First-principles data

optB88-vdW gives tungsten disulfide (space group P6_3/mmc) (ε_biax = +2.4% in the (0001) plane) a volume of 19.2 Å³ per atom. As measured, unstrained WS2 (P63/mmc) has a volume of 17.68 Å³/atom (diffraction).
PET-OMAD-S+D3(BJ) (machine-learned potential) predicts that HfCl4 (space group P2/c) (-1% uniaxial strain along [001]) has a volume of 25.3 Å³ per atom. As measured, unstrained HfCl4 (P2/c) has a volume of 27.35 Å³/atom (diffraction).
DFT-PBE gives Cr3B4 (space group Immm) (ε_biax = +1% in the (001) plane) a volume of 8.1 Å³ per atom. When unstrained Cr3B4 (Immm) is measured, the volume is 8.20 Å³/atom (diffraction).
EAM (force field) gives Pt2NiCu3 (space group Cm) (-1% biaxial strain in the (001) plane) a volume of 12.0 Å³ per atom.
DFT-PBE predicts that GeSi2N4 (space group P2_1/m) (ε_biax = +1.6% in the (001) plane) has a volume of 11.5 Å³ per atom.
DFT-PBEsol predicts that As3N5 (space group Imm2) has a volume of 11.4 Å³ per atom.
PBE+D3(BJ) gives InAgCl4 (space group C2/m) (ε_biax = +1.5% in the (100) plane) a volume of 25.5 Å³ per atom.
PBE+U gives Na4AuNiO5 (space group Cmcm) a volume of 13.5 Å³ per atom.